| crystal | symmetry | functional | result | lab value |
|---|---|---|---|---|
| Ag3BiF7 | Cm | DFT-r2SCAN | electron effective mass along the b axis 9.1 m_e; a-axis electron effective mass 17 m_e | - |
| LaTiNbO6 | C2 | DFT-r2SCAN | electron mass 2° off the c-axis 3.5 m_e; electron effective mass at 2° from the normal to the bc plane 8.1 m_e; electron effective mass along the b axis 8.8 m_e | - |
| Tl3PuCl6 | P21/c | r2SCAN+rVV10 | electron effective mass along the b axis 35 m_e | - |
| InSbS4 | Imma | DFT-r2SCAN | electron effective mass along c 0.38 m_e; electron effective mass along the b axis 0.61 m_e; a-axis electron effective mass 0.64 m_e | - |
| Bi2S3 | R-3m | r2SCAN+rVV10 | me* (∥ ab) 0.17 m_e; electron effective mass along c 5.7 m_e | Bi2S3 (Pnma): electron mass 0.76 m_e (polycrystal, 3.4e+19 carriers per cm³, 295 K) |
| Mg2ZnAsN | P4/mmm | DFT-r2SCAN | me* (∥ ab) 0.17 m_e; electron effective mass along c 0.18 m_e | - |
| LiBaNpTe3 | Cmcm | r2SCAN+rVV10 | a-axis electron effective mass 0.30 m_e; electron effective mass along the b axis 0.60 m_e; electron effective mass along c 0.77 m_e | - |
| PtAuF6 | P-1 | DFT-r2SCAN | [01−1]-direction electron mass 2.5 m_e; electron effective mass along an axis tilted 4 degrees from [011] 21 m_e | - |